{"formula": "GaIn3P2As2", "sg": "P-4m2", "case": "[100], [001] shear strain component = +1.5%", "xc": "GGA-PBE", "remark": "doubtful: the gap is so narrow that the bands may be crossed or inverted", "calculated direct band gap [eV]": 0.033}
{"formula": "NbScO4", "sg": "Pmn21", "case": "under uniaxial strain of -1% in the [001] direction", "experiment": "unstrained NbScO4 (monoclinic wolframite-type, P2/c): band gap 4.8 eV (powder, UV-vis diffuse reflectance)", "xc": "GGA-PBEsol", "calculated direct band gap [eV]": 2.599}
{"formula": "ordered In0.875Al0.125N", "sg": "Pm", "case": "biaxial ε_∥ = -1%, (001) plane", "xc": "LDA", "remark": "doubtful: the gap is so narrow that the bands may be crossed or inverted", "calculated direct band gap [eV]": 0.020}
{"formula": "ZrPbO2Se", "sg": "P4/mmm", "case": "10 GPa", "xc": "LDA", "calculated direct band gap [eV]": 0.805}
{"formula": "AlTaO4", "sg": "Pbcn", "case": "-0.5% biaxial strain in the (001) plane", "xc": "HSE", "calculated direct band gap [eV]": 4.960}
{"formula": "cubic perovskite CsCdF3", "sg": "Pm-3m", "xc": "PBE+D3", "calculated direct band gap [eV]": 4.179}
{"formula": "sillimanite (Al2SiO5)", "case": "biaxial ε_∥ = +0.8%, (100) plane", "experiment": "unstrained Al2SiO5 (Pnma): band gap 9.1 eV (single crystal, XPS valence edge plus core-level electron energy loss onset)", "xc": "HSE06@PBE", "calculated direct band gap [eV]": 7.180}
{"formula": "Ti2Si3C5", "sg": "P3m1", "case": "under uniaxial strain of -0.5% in the [0001] direction", "xc": "HSE", "calculated direct band gap [eV]": 2.122}
{"formula": "SnHfS4", "sg": "P-3m1", "xc": "r²SCAN+rVV10", "calculated direct band gap [eV]": 2.029}
{"formula": "HfZrS4", "sg": "P2/m", "case": "+1% biaxial strain in the (100) plane", "xc": "GW (G0W0@PBE)", "calculated direct band gap [eV]": 1.767}
{"formula": "ordered Ga0.4Al0.6Sb", "sg": "Cm", "case": "-4.5% biaxial (001) strain at constant perpendicular cell length", "xc": "HSE06@PBE", "calculated direct band gap [eV]": 1.751}
{"formula": "hexagonal LiZnSb", "sg": "P63mc", "xc": "HSE06+D3(BJ)", "calculated direct band gap [eV]": 1.095}
{"formula": "In2PO5", "sg": "P-1", "case": "biaxial ε_∥ = -1.5%, (001) plane", "xc": "HSE06@PBE", "calculated direct band gap [eV]": 3.902}
{"formula": "GeS", "case": "freestanding sheet, +0.5% in-plane biaxial strain", "xc": "HSE06@PBE", "calculated direct band gap [eV]": 2.646}
{"formula": "Zr2BiKO6", "sg": "Fm-3m", "xc": "GGA-PBE", "calculated direct band gap [eV]": 0.875}
{"formula": "TiZrPb2O6", "sg": "I4mm", "xc": "r²SCAN0", "calculated direct band gap [eV]": 4.990}
{"formula": "Rb2Li2AsBr", "sg": "R3m", "xc": "LDA", "remark": "doubtful: the gap is so narrow that the bands may be crossed or inverted", "calculated direct band gap [eV]": 0.310}
{"formula": "ordered GaTe0.125Se0.875", "sg": "P3m1", "xc": "PBE+D3(BJ)", "calculated direct band gap [eV]": 0.526}
{"formula": "In2CuLiSe4", "sg": "I-4", "experiment": "In2CuLiSe4 (alloy, I-42d): band gap 1.5 eV", "xc": "PBE+D3", "calculated direct band gap [eV]": 0.413}
{"formula": "ZnO", "sg": "Fm-3m", "case": "using the NiO cell parameters", "experiment": "unstrained ZnO (P63mc): band gap 3.2 eV (300 K)", "xc": "LDA", "calculated direct band gap [eV]": 3.850}
{"formula": "GeSb2Se2Te2", "case": "freestanding sheet", "xc": "HSE", "remark": "doubtful: the step to a band edge, which was taken from another method's bands, may not hold here", "calculated direct band gap [eV]": 0.957}
{"formula": "NbHf2IrO8", "sg": "Cmm2", "case": "+2.4% uniaxial deformation along [100], cell otherwise fixed", "xc": "GGA-PBE", "calculated direct band gap [eV]": 0.677}
{"formula": "CaCl2-type CaBr2", "sg": "Pnnm", "xc": "GGA-PBE", "calculated direct band gap [eV]": 4.593}
{"formula": "SnZnO2", "sg": "Cm", "xc": "r²SCAN+D3(BJ)", "calculated direct band gap [eV]": 1.659}
{"formula": "Ba2SrHf3O9", "sg": "Pmm2", "xc": "HSEsol", "calculated direct band gap [eV]": 5.354}
{"formula": "Fe6TeSe5", "sg": "R3", "case": "at 2 GPa", "xc": "LDA", "remark": "doubtful: the gap is so narrow that the bands may be crossed or inverted", "calculated direct band gap [eV]": 0.158}
{"formula": "CdS", "sg": "P63/mmc", "case": "under uniaxial strain of +1% in the [11-20] direction", "experiment": "unstrained CdS (P63mc): band gap 2.45 eV (298 K)", "xc": "HSE06@PBE", "calculated direct band gap [eV]": 1.617}
{"formula": "AlGa2As3", "sg": "Imm2", "xc": "GW (G0W0@PBE)", "calculated direct band gap [eV]": 1.802}
{"formula": "ScGe2SbTe5", "sg": "P3m1", "case": "1 GPa", "xc": "HSE", "remark": "doubtful: the step to a band edge, which was taken from another method's bands, may not hold here", "calculated direct band gap [eV]": 0.561}
{"formula": "GeSb2Te4", "case": "freestanding sheet, +2% in-plane biaxial strain", "xc": "rSCAN", "calculated direct band gap [eV]": 0.519}
{"formula": "AlGa3P2Sb2", "sg": "Amm2", "case": "using the Ga3AlP2As2 cell parameters", "xc": "GGA-PBE", "calculated direct band gap [eV]": 0.370}
{"formula": "cubic perovskite AlYO3", "sg": "Pm-3m", "case": "2.5 GPa", "xc": "PBE0@PBE", "calculated direct band gap [eV]": 6.101}